{"formula": "alpha-Fe₂O₃", "observed": "formation enthalpy -824.2 kJ/mol", "xc": "r2SCAN+U+rVV10", "formation energy [eV per atom]": -1.72}
{"formula": "Sn₃AlBa", "sg": "Cm, monoclinic", "xc": "DFT (r2SCAN)", "formation energy [eV per atom]": -0.42}
{"formula": "NiZnLa₂S₆", "sg": "P2₁/c, monoclinic", "xc": "r2SCAN+rVV10", "formation energy [eV per atom]": -1.52}
{"formula": "NiNbSi", "sg": "P-62m, hexagonal", "xc": "DFT (r2SCAN)", "formation energy [eV per atom]": -0.67}
{"formula": "ScIn3Se6", "sg": "R3m", "xc": "r2SCAN+rVV10", "formation energy [eV per atom]": -0.97}
{"formula": "TiGaBiS₅", "sg": "P3, trigonal", "xc": "r2SCAN+rVV10", "formation energy [eV per atom]": -0.92}
{"formula": "GdAsO₃", "sg": "P6₃/mmc, hexagonal", "xc": "hybrid DFT (HSE06)", "formation energy [eV per atom]": -2.07}
{"formula": "CuNbSiSb", "sg": "P1, triclinic", "xc": "r2SCAN+rVV10", "formation energy [eV per atom]": -0.33}
{"formula": "Mo₃IrTe₅", "sg": "Pmc2₁, orthorhombic", "xc": "r2SCAN+rVV10", "formation energy [eV per atom]": -0.24}
{"formula": "WVSrBaO₆", "sg": "R-3, rhombohedral", "xc": "r2SCANh", "formation energy [eV per atom]": -2.88}
{"formula": "Ba2CuZrN3", "sg": "P-1", "xc": "DFT (r2SCAN)", "formation energy [eV per atom]": -0.86}
{"formula": "Al₅Ca₂F₁₉", "sg": "P-1, triclinic", "xc": "DFT (r2SCAN)", "formation energy [eV per atom]": -3.93}
{"formula": "Sc10Ti13N27", "sg": "Cm", "xc": "DFT (r2SCAN)", "formation energy [eV per atom]": -1.86}
{"formula": "Fe₉C₂", "sg": "P321, trigonal", "xc": "DFT (r2SCAN)", "formation energy [eV per atom]": 0.17}
{"formula": "Fe₁₃Si₂", "sg": "P-1, triclinic", "xc": "DFT (r2SCAN)", "formation energy [eV per atom]": -0.12}
{"formula": "Al₄CuCo₃", "sg": "Im-3m, cubic", "xc": "DFT (r2SCAN)", "formation energy [eV per atom]": -0.45}
{"formula": "Fe₂NiO₄", "sg": "Ima2, orthorhombic", "observed": "Fe2NiO4 (alloy, Fd-3m): formation enthalpy -1.585 eV/atom (298.15 K, assessed experimental thermochemistry)", "xc": "r2SCAN+U", "formation energy [eV per atom]": -1.57}
{"formula": "Au₃LaC₃", "sg": "C2/m, monoclinic", "xc": "DFT (r2SCAN)", "formation energy [eV per atom]": -0.40}
{"formula": "LaSi₃As₅", "sg": "R3m, rhombohedral", "xc": "r2SCAN+rVV10", "formation energy [eV per atom]": -0.24}
{"formula": "CuSrAsF₇", "sg": "P2₁/m, monoclinic", "xc": "DFT (r2SCAN)", "formation energy [eV per atom]": -2.70}
{"formula": "MnLiTe₂", "sg": "I-42d, tetragonal", "xc": "DFT (r2SCAN)", "formation energy [eV per atom]": -0.61}
{"formula": "HfSi₂N₄", "sg": "C2/c, monoclinic", "xc": "DFT (r2SCAN)", "formation energy [eV per atom]": -1.37}
{"formula": "PtSi₂As₄", "sg": "P1, triclinic", "case": "spin polarisation off", "xc": "r2SCAN+rVV10", "formation energy [eV per atom]": -0.30}
{"formula": "Na4Cu5O10", "sg": "C2/m", "xc": "DFT (r2SCAN)", "formation energy [eV per atom]": -1.01}
{"formula": "Ni4CoGeO8", "sg": "F-43m", "xc": "r2SCAN+U", "formation energy [eV per atom]": -1.36}
{"formula": "NiBaO₂", "sg": "Cmcm, orthorhombic", "xc": "r2SCAN+U", "formation energy [eV per atom]": -2.01}
{"formula": "SnBa₂GeO₆", "sg": "P2₁2₁2₁, orthorhombic", "xc": "DFT (r2SCAN)", "formation energy [eV per atom]": -2.44}
{"formula": "Sn₃Co₃As₄", "sg": "Pc, monoclinic", "xc": "r2SCAN+rVV10", "formation energy [eV per atom]": -0.14}
{"formula": "RuNbInS₅", "sg": "I4₁/amd, tetragonal", "xc": "r2SCAN+rVV10", "formation energy [eV per atom]": -0.85}
{"formula": "GaCdAsO", "sg": "R-3, rhombohedral", "xc": "r2SCAN+rVV10", "formation energy [eV per atom]": -0.94}
{"formula": "Al₇Fe₄Nb", "sg": "P4/mmm, tetragonal", "xc": "DFT (r2SCAN)", "formation energy [eV per atom]": -0.28}
{"formula": "ScGe", "sg": "Cmcm", "xc": "DFT (r2SCAN)", "formation energy [eV per atom]": -0.90}